Calculated properties

orthorhombic Al₂NiRh (Pmma) | r²SCAN | atomic volume: 12.6 A^3/atom
InGa3As4 (Pmm2), -0.5% biaxial strain in the (010) plane | r²SCAN | atomic volume: 23.9 A^3/atom
MgPd2Ga (P63/mmc) | GGA-PBEsol | atomic volume: 16.3 A^3/atom
cubic Ag₂LiSi (Fm3̄m) | AM05 | atomic volume: 14.7 A^3/atom
B2NP (P-4m2), -2% biaxial strain in the (001) plane | GFN1-xTB (tight binding) | atomic volume: 8.6 A^3/atom
Zn2HgO3 (R-3m) | LDA | atomic volume: 11.6 A^3/atom
trigonal MoNbSSe₃ (P3m1) | HSE06+D3(BJ) | atomic volume: 19.0 A^3/atom
tetragonal Al₂GaPAs₂ (I4̄m2), -1% uniaxial strain along [001] | GFN1-xTB (tight binding) | atomic volume: 22.1 A^3/atom
tetragonal GaZn₂PN₄ (I4̄), +3% biaxial strain in the (001) plane | HSE06 | atomic volume: 10.9 A^3/atom
tetragonal NbSiC (P4/nmm) | mBEEF | atomic volume: 11.7 A^3/atom
tetragonal AuSrBa₂ (P4/mmm) | LDA | atomic volume: 37.8 A^3/atom
cubic Nb₃HfC₄ (Pm3̄m) | rSCAN | atomic volume: 11.6 A^3/atom
hexagonal MoSiB₄ (P6/mmm) | OFR2 | atomic volume: 9.0 A^3/atom
tetragonal IrCrTa₂ (P4/mmm) | HISS | atomic volume: 15.1 A^3/atom
trigonal Al₃Ga₂InAs₆ (P3m1) | r²SCAN | atomic volume: 23.7 A^3/atom
tetragonal In₂ZnZr (P4/mmm) | HSE06 | atomic volume: 20.1 A^3/atom
PbSe2 (Fd-3m) | HSE06 | atomic volume: 29.7 A^3/atom
Ba2AuO2Cl (R-3m) | HSE06 | atomic volume: 26.1 A^3/atom
hexagonal Gd2O2S (P-3m1) | GGA-PBEsol | atomic volume: 16.6 A^3/atom; vs observed: volume = 17.15 Å³/atom (293 K, diffraction)
rhombohedral GaN (R3m), at 5 GPa | HSE06 | atomic volume: 11.1 A^3/atom; vs observed: GaN (P63mc) at ambient pressure: volume = 11.52 Å³/atom (diffraction)
Cs2KZrOH5 (I4mm), +0.5% uniaxial strain along [100] | GGA-PBEsol | atomic volume: 20.0 A^3/atom
Ba2SrIn2As2P2 (Cm) | GGA-PBEsol | atomic volume: 28.1 A^3/atom
triclinic C₂ClNO (P1̄), at 6 GPa | HSE06+D3(BJ) | atomic volume: 13.1 A^3/atom
rhombohedral Pb₂ScNaO₆ (R3) | r²SCAN | atomic volume: 13.3 A^3/atom